DFT results

| crystal | symmetry | system | experiment | method | remark | result |
|---|---|---|---|---|---|---|
| TiO<sub>2</sub>(B) | C2/m | point defect N<sub>O</sub> (site 3 of 4), with 6.25% nitrogen | - | DFT-PBE | - | lattice parameter a 12.27 Å; b-axis length 3.754 Å; cell length c 6.671 Å; avg. dopant–NN distance (2 neighbors) 1.884 Å; ΔV/V (per-atom volumes) 0.858 % |
| CdHgCa<sub>2</sub>S<sub>4</sub> | P3m1 | point defect As<sub>S</sub> (next to 1 Ca and 3 Cd), substituted fraction x = 1/16 | - | DFT-PBE | - | lattice parameter a 4.392 Å; cell length c 13.97 Å; avg. dopant–NN distance (4 neighbors) 2.754 Å; ΔV/V (per-atom volumes) 1.030 % |
| GeSSe | - | neutral point defect Se<sub>Ge</sub> in a sheet, 36-atom simulation cell, biaxially strained in-plane by -1% | - | DFT (LDA) | doubtful | electron affinity 5.8 eV |
| marcasite-type FeSe2 | Pnnm | - | volume = 16.61 Å³/atom (diffraction) | DFT-PBE | doubtful | V/N 17 Å^3/atom |
| hexagonal GaN | - | (10-10)-oriented surface, 8.4 Å thick film | bulk GaN (P63mc): band gap = 3.36 eV (bulk) | HSE06@PBE | - | calculated bandgap energy 2.7 eV |
| Mg<sub>3</sub>HgS<sub>3</sub>Se | Pm | - | - | HSE06@PBE | - | calculated largest energy gap near the Fermi level 2.278 eV; calculated HOMO-LUMO energy gap ΔE<sub>HL</sub> 2.278 eV |
| Nb<sub>2</sub>VCN<sub>2</sub> | I4/mmm | neutral point defect v<sub>Nb</sub>, 30-atom host supercell | - | optB86b-vdW | - | density of states within about 0.4 eV of the Fermi energy 0.447 states/eV per atom |
| InSbSe<sub>3</sub> | C2/m | 2D form, 2-layer | bulk InSbSe3 (α, orthorhombic): band gap = 1.1 eV | vdW-DF-C09 | - | calculated bandgap energy 0.0 eV |
| monoclinic CoSb<sub>2</sub> | - | - | - | PET-OMat-S (machine-learned potential) | - | V/N 20 Å^3/atom |
| Pt<sub>4</sub>GeSi<sub>3</sub> | Pm | - | - | RPBE | doubtful: it includes the strain energy of another functional's geometry | formation energy per atom -0.5 eV/atom |
| Ga<sub>5</sub>AlN<sub>3</sub>P<sub>3</sub> | P3m1 | neutral point defect V<sub>Ga</sub> (site 5 of 5), 48-atom supercell, elemental reference states | - | DFT-PBE | doubtful: it includes the strain energy of another functional's geometry | formation enthalpy 4.1 eV |
| Ge<sub>2</sub>CrWTe<sub>6</sub> | - | 2D form | - | revPBE | - | magnetization M 0.5 μB per atom |
| InAlSe2 | - | sheet | - | DFT-PBEsol | - | average nearest-neighbor distance 2.551 Å; vertical distance between the top and bottom atoms 3.437 Å; lattice parameter a 3.863 Å; b-axis length 10.53 Å; mean nearest-neighbour (NN) distance of aluminum for a coordination number of 4 2.516 Å |
| Ba<sub>2</sub>SrSn<sub>3</sub>O<sub>9</sub> | P-3m1 | - | - | DFT-PBE | - | V/N 14 Å^3/atom |
| fcc Al | - | point defect Si<sub>Al</sub>, substituted fraction x = 1/27 | - | SevenNet-0 (machine-learned potential) | - | ΔE<sub>sub</sub> 0.3 eV |
| RuCoGeSi | P21 | (100) surface, 13.9 Å film | - | DFT-r2SCAN | - | calculated bandgap energy 0.0 eV |
| SbAsO<sub>4</sub> | - | point defect N<sub>O</sub> (site 3 of 3) in a sheet, substituted fraction x = 1/16 | - | DFT-r2SCAN | - | calculated largest energy gap near the Fermi level 2.323 eV; calculated HOMO-LUMO energy gap ΔE<sub>HL</sub> 1.809 eV |
| monoclinic ZrO2 | P21/c | (100) surface, 5.1 Å film | ZrO2 (monoclinic, P21/c): mean surface energy = 1.9 J/m² (surface enthalpy, derived from experimental data) | MACE-MPA-0 (machine-learned potential) | - | surface energy per unit area 1.1 J/m^2 |
| rutile MgF<sub>2</sub> | P4<sub>2</sub>/mnm | (001)-oriented surface, 10.8 Å thick film | - | DFT-PBE | - | electron affinity 1.9 eV |
| AlIn<sub>3</sub>N<sub>4</sub> | P-43m | point defect Zn<sub>Al</sub>, substituted fraction x = 1/4 | - | mBJ | - | calculated largest energy gap near the Fermi level 1.238 eV; calculated HOMO-LUMO energy gap ΔE<sub>HL</sub> 0.000 eV |
| In<sub>6</sub>PSb<sub>5</sub> | P-3m1 | point defect Sn<sub>Sb</sub> (site 2 of 3), with 6.67% tin | - | DFT-PBE | doubtful: the k-mesh, or the interpolation on it, may be too coarse | density of states within about 0.4 eV of the Fermi energy 0.544 states/eV per atom |
| WMo | Cmmm | (010)-oriented surface, 18.0 Å thick film | - | DFT-PBE | - | work function φ 4.6 eV |
| alpha-WP<sub>2</sub> | - | (100)-oriented surface, 7.4 Å thick film | - | DFT-PBEsol | - | surface energy per unit area 1.8 J/m^2 |
| CdBiO2Br | P21/m | (010) surface, 4.2 Å film | - | DFT-PBEsol | - | valence band maximum below the vacuum level 6.7 eV |